First-principles data

isotropic Eliashberg theory in PBEsol predicts that ScHf3BN3 (Pm-3m) has an isotropic Migdal–Eliashberg critical temperature of 0.0 K.
DFT-PBEsol gives tetragonal TbFe2B2 (I4/mmm) a density of 8.16 g/cc and a N(E_F) of 0.59 per eV per atom.
r2SCAN+rVV10, from the optical spectrum predicts that rhombohedral CaYS2 (R-3m) has a plasma frequency ω_p of the free electrons of 4.74 eV.
DFT-HSE06 gives orthorhombic Li2Be(CN2)2 (Ccce) a static relative permittivity of 6.1.
DFT-PBEsol predicts that rhombohedral TlBa2PbO6 (R-3) has an average volume per atom of 15.7 Å³/atom.
an optimally tuned hybrid (PBE-based, with a spin-orbit correction) gives scheelite-type lutetium arsenate a computed E_g^dir − E_g (optimally tuned hybrid) of 0.00 eV.
r2SCAN+rVV10 predicts that orthorhombic Rb2LiVO4 (Cmc2_1) has an average volume per atom of 16.5 Å³/atom. Experiment gives it a volume of 17.05 Å³/atom (diffraction).
PBEsol, for one domain at 0 K gives monoclinic lithium calcium silicate (Li2CaSiO4) (Pc) a magnitude of the longitudinal piezoelectric coefficient d_33 along c of 22.4 pC/N.
Boltzmann equation in PET-MAD, on a structure that the potential relaxed and DFT didn't gives ScTaO4 (I41md) (temperature: 300) a κ_C/(κ_P + κ_C) at 300 K (phonon BTE, ML potential) of 7 %, a fraction of the scattering of heat-carrying phonons arising from four-phonon (4ph) processes at 300 K in a Boltzmann transport calculation with a machine learning interatomic potential (MLIP) of 9 %, a mean free path above which phonons carry half of the heat at 300 K (Boltzmann transport, machine-learned potential) of 27.9 nm, a κ_lat (a axis, 300 K, MLIP-BTE) of 6.95 W/(m K), a lattice contribution to the thermal conductivity along b at 300 K (Boltzmann transport, ML interatomic potential) of 6.95 W/(m K) and a c-axis κ_lat at 300 K from Boltzmann transport with a machine-learned force field of 10.73 W/(m K).
r2SCAN, for the best-conducting or the mean polarisation predicts that hexagonal LiMgGa (P-62m) has an E_pl of the lowest plasmon mode (best-conducting or average polarization) of 12.52 eV.
DD-RSH-CAM with spin-orbit coupling gives tetragonal InAlSb2 (P-4m2) a computed energy gap of 1.12 eV.
DFT-r2SCAN gives the (0 0 1) surface of orthorhombic TaNiB2 (Pnma) (no spin) a work function Φ of 4.86 eV.